DFT results

Crystal  Space group  System  Method  Remark  Result  experiment
LiGaSeS  I212121, orthorhombic  -  AM05  doubtful: it includes the strain energy of another functional's geometry  ΔEf -0.9 eV/atom  -
1T-tantalum carbosulfide  P-3m1, trigonal  nanosheet, 1 layer  r2SCAN+D3(BJ)  -  energy of cleavage 0.5 J/m²  -
Ir3B2 (010)  Fdd2, orthorhombic  9.0 Å film  DFT (PBEsol)  -  workfunction 5.3 eV  -
Zr4Ta2Si3C2  C2  -  DFT (PBEsol)  -  ΔEf -0.4 eV/atom  -
Mg15Sb  P-6m2, hexagonal  neutral argon in an interstitial position (Ar_i), 48-atom cell  DFT-LDA  -  density of states N(E) averaged over approximately EF ± 0.4 eV 0.406 states/eV per atom  -
NbNi (110)  P4/mmm, tetragonal  3.8 Å film  r2SCAN meta-GGA  -  workfunction 3.9 eV  -
Cr2WMoN4  P3m1, trigonal  -  optB88-vdW  -  density of states N(E) averaged over approximately EF ± 0.4 eV 0.641 states/eV per atom  -
PtNi3Al4 (100)  I4/mmm, tetragonal  4.1 Å film  HISS  -  computed energy band gap 0.0 eV  -
NbW3  Immm  -  DFT (PBEsol)  -  atomic volume 16 Å^3/atom  -
Co3GaAl2Zn  C2/m  -  r2SCAN meta-GGA  doubtful  atomic volume 13 Å^3/atom  -
chalcopyrite CuBS2  -  substitutional zinc on the copper site (ZnCu), 6.25% Zn  r2SCAN meta-GGA  -  computed widest gap in the density of states around EF 1.896 eV; computed gap between the highest occupied and lowest unoccupied levels 0.000 eV  undoped CuBS2 (I-42d): band gap = 3.61 eV (powder, UV-Vis diffuse reflectance)
Na2MnSnSe4  I-4, tetragonal  -  DD-RSH-CAM  -  computed widest gap in the density of states around EF 2.890 eV; computed gap between the highest occupied and lowest unoccupied levels 2.890 eV; maximum atom-resolved spin moment 4.611 μ_B  -
Sr3Rh4Bi4  I-42m, tetragonal  -  DFT (PBEsol)  -  density of states N(E) averaged over approximately EF ± 0.4 eV 0.780 states/eV per atom; spin polarisation in the vicinity of the Fermi level 3.15 %; maximum atom-resolved spin moment 0.158 μ_B  -
NbRu2Al  Fm-3m, cubic  substitutional cobalt on the ruthenium site (CoRu), 1 in 16  DFT-LDA  doubtful: it includes the strain energy of another functional's geometry  ΔE_sub 0.7 eV  -
CaPdSeO6  P312  (11-20) surface, 5.0 Å film  HSE06 hybrid DFT  -  E_surf 1.2 J/m²  -
Fe2P2O7  P21/c  (010) surface, 4.9 Å film  GAM  doubtful: it includes the strain energy of another functional's geometry  E_surf 0.5 J/m²  -
Bi3AsS3  P21/m  Ge substituting for As, 1 in 4  DFT (PBEsol)  -  ΔE_sub 1.1 eV  -
SrMg3Cu8  P3m1  Mn substituting for Mg (next to 12 Cu and 4 Mg), 1 in 9  DFT (PBEsol)  -  ΔE_sub 1.2 eV  -
chalcopyrite CuBSe2  I-42d  Te substituting for Cu, 1 in 10  r2SCAN0  doubtful  computed widest gap in the density of states around EF 1.836 eV  -
HfP2S6  Fdd2, orthorhombic  substitutional arsenic on the phosphorus site (AsP), 1 in 8  DFT (PBEsol)  -  computed widest gap in the density of states around EF 1.988 eV; computed gap between the highest occupied and lowest unoccupied levels 1.988 eV  -
ScGe2TaO8  I-4m2, tetragonal  neutral vacancy on the germanium sublattice (VGe) (site 1 of 2), 24-atom cell  r2SCAN+rVV10  doubtful: differences from other cells or methods may come from unequal k-meshes, smearings or other settings  maximum atom-resolved spin moment 0.805 μ_B  -
CuP4  P21/c  (010) surface, 4.8 Å film  WC  doubtful: it includes the strain energy of another functional's geometry  E_surf 0.9 J/m²  -
CaRh2  Fd-3m, cubic  substitutional tantalum on the calcium site (TaCa), 1 in 8  vdW-DF  doubtful: it includes the strain energy of another functional's geometry  ΔE_sub 1.4 eV  -
Hf5C4N (010)  Immm, orthorhombic  4.6 Å film  DFT (PBEsol)  -  density of states N(E) averaged over approximately EF ± 0.2 eV 0.263 states/eV per atom  -